DFT results

formula	space group	system	functional	remark	result	measured
Ba2ZrSnO6	Fm-3m	+1.5% uniaxial strain along [111], other dimensions held	RPBE	-	conduction-band effective mass 0.45 m0	-
gamma-CuBr	F-43m	-	PBE	-	ρ 5.077 g cm⁻³; average nearest-neighbor distance 2.479 Å; lattice parameter a 5.725 Å; mean bond length between the Br site and its 4 nearest neighbours 2.479 Å	density = 5.05 g/cm³, a = 5.68 Å (cubic)
CsHfF<sub>3</sub>	#221	-	PBE	doubtful: it includes the strain energy of another functional's geometry	E<sub>form</sub> -2.3 eV/atom	-
AlGa3N4	Cc	-	GFN1-xTB (tight binding)	-	energy relative to the Cm ordering with 42% unlike pairs 0.322 meV/atom	-
GeBi2Te4	I-4m2	-	PBE	-	volume per atom 34 Å^3/atom	GeBi2Te4 (R-3m): volume = 29.61 Å³/atom (diffraction)
Mg3CdCu4O8	Amm2	-	PBE	-	E<sub>form</sub> -1.3 eV/atom	-
LaLuO3	P3m1	-	LAK	-	calculated bandgap 4.8 eV	LaLuO3 (perovskite, Pnma): optical gap = 5.6 eV
Pb3HfSn2S9	Cmmm	-	rVV10	-	calculated bandgap 0.0 eV	-
KPCO	R3m	-	HSE06	-	calculated bandgap 4.3 eV	-
Zn<sub>4</sub>HfSiO<sub>8</sub>	#82	-	PBEsol	-	ρ 5.722 g cm⁻³; average nearest-neighbor distance 1.830 Å; lattice parameter a 7.144 Å; c-axis lattice parameter 6.780 Å; mean bond length between the Hf site and its 4 nearest neighbours 1.936 Å	-
Bi<sub>2</sub>TeI	#166	ε<sub>biax</sub> = -3.6% in the (0001) plane, all other strains zero	PBE+D3(BJ)	-	calculated bandgap 0.0 eV	-
ordered Al<sub>0.5</sub>Ga<sub>0.5</sub>B<sub>2</sub>N<sub>3</sub>	#6	-	PBEsol	-	volume per atom 7 Å^3/atom	-
ScGaN2	P3m1	-	LDA	-	E<sub>form</sub> -1.4 eV/atom	-
ordered Mg<sub>0.5</sub>Zn<sub>0.5</sub>O	#156	+2% [0001] uniaxial strain	PBEsol	doubtful: the differences between the cells may be largely numerical noise or rounding	conduction-band effective mass 0.25 m0	-
CaCo<sub>2</sub>O<sub>4</sub>	#63	biaxially strained by -1.5% in the (001) plane	r2SCAN	-	calculated direct gap E<sub>g</sub>,dir 1.009 eV	-
CaMg<sub>2</sub>Bi<sub>2</sub>	#164	constrained to the CaMg<sub>2</sub>Sb<sub>2</sub> lattice	r2SCAN	-	modulus of rigidity (Hill average) 28.80 GPa; E<sub>Hill</sub> 72.23 GPa; elastic stiffness coefficient c<sub>11</sub> 89.21 GPa; elastic stiffness coefficient c<sub>12</sub> 34.79 GPa; elastic stiffness coefficient c<sub>13</sub> 28.26 GPa	-
NiRu	Pm-3m	on the lattice of NiAl	PBEsol	-	average nearest-neighbor distance 2.479 Å; mean bond length between the Ru site and its 8 nearest neighbours 2.479 Å	-
Sb<sub>2</sub>Sr<sub>2</sub>MgFe<sub>2</sub>O<sub>8</sub>	#139	-	PBE+D3(BJ)	doubtful: the average over energy may be far from the value at the Fermi level itself, and can even change the other way	electronic DOS in a window of about ±0.4 eV centered on the Fermi energy 0.292 states/eV per atom; spin polarisation near the Fermi level -49.44 %	-
ordered MgGe<sub>0.5</sub>Si<sub>0.5</sub>O<sub>3</sub>	#9	biaxially strained by -2.4% in the (010) plane	HSE06@PBE	-	calculated direct gap E<sub>g</sub>,dir 5.433 eV	-
ordered Ga<sub>2</sub>P<sub>0.5</sub>Sb<sub>0.5</sub>Bi	#121	+4.5% [001] uniaxial strain	PBE	-	volume per atom 30 Å^3/atom	-
CoRuAl<sub>2</sub>	#123	+3% axial strain along [001] at fixed cross-section	WC	-	electronic DOS in a window of about ±0.2 eV centered on the Fermi energy 0.545 states/eV per atom; Fermi-surface average of v<sub>F</sub> 4.017 10⁵ m/s	-
ordered Cd<sub>0.5</sub>Zn<sub>0.5</sub>In<sub>2</sub>O<sub>4</sub>	#216	-	rSCAN	doubtful: it includes the strain energy of another functional's geometry	E<sub>form</sub> -1.7 eV/atom	-
ZrWC	#156	-	PET-OMat-S (machine-learned potential)	-	softest optical mode frequency at q = 0 (negative if unstable) 139.7 cm⁻¹	-
MnP-type NiSi	#62	ε<sub>biax</sub> = +1.6% in the (001) plane, all other strains zero	PBEsol	-	electronic DOS in a window of about ±0.2 eV centered on the Fermi energy 0.256 states/eV per atom; energy relative to the unstrained structure 7.784 meV/atom; mean in-plane stress σ<sub>∥</sub> (positive = tensile) 6.551 GPa	-
SnO<sub>2</sub>	#227	-	GW (G0W0 from PBE)	-	calculated direct gap E<sub>g</sub>,dir 4.490 eV	SnO2 (rutile, P42/mnm): band gap = 3.8 eV (powder, UV-vis-NIR diffuse reflectance)
WTi<sub>2</sub>VO<sub>8</sub>	#12	-	PET-OMat-S (machine-learned potential)	-	modulus of rigidity (Hill average) 89.27 GPa; E<sub>Hill</sub> 234.1 GPa; Poisson's ratio ν<sub>H</sub> in the Hill approximation 0.311; isotropic aggregate V<sub>P</sub> 7.550 km s⁻¹; v<sub>t</sub> (polycrystal) 3.954 km s⁻¹; Debye temperature from elastic constants 590.0 K	-
ordered Mg<sub>0.5</sub>Cd<sub>0.5</sub>Te	#123	-1.5% axial strain along [001] at fixed cross-section	LDA	-	softest optical mode frequency at q = 0 (negative if unstable) 23.87 cm⁻¹	-
Na8Li3InPb4	P-6m2	-	PET-MAD-S 1.6 (machine-learned potential)	-	bulk modulus K 19 GPa	-
ordered Ba<sub>0.5</sub>Sr<sub>0.5</sub>TiO<sub>3</sub>	#6	biaxially strained by +2.4% in the (100) plane	PBEsol	-	energy relative to the unstrained structure 8.992 meV/atom; mean in-plane stress σ<sub>∥</sub> (positive = tensile) 5.073 GPa	-
Zn<sub>3</sub>SSe<sub>2</sub>	#156	-	PBEsol	-	m<sub>h</sub>* (harmonic average over directions) 0.259 m0	-
PbZrBr6	-	sheet, +1.5% biaxial strain in its plane	LDA	-	ionization energy 7.0 eV	-
ordered Cd<sub>0.125</sub>Hg<sub>0.875</sub>S<sub>0.75</sub>Te<sub>0.25</sub>	#156	-	Stillinger-Weber (force field)	-	softest optical mode frequency at q = 0 (negative if unstable) 18.54 cm⁻¹	-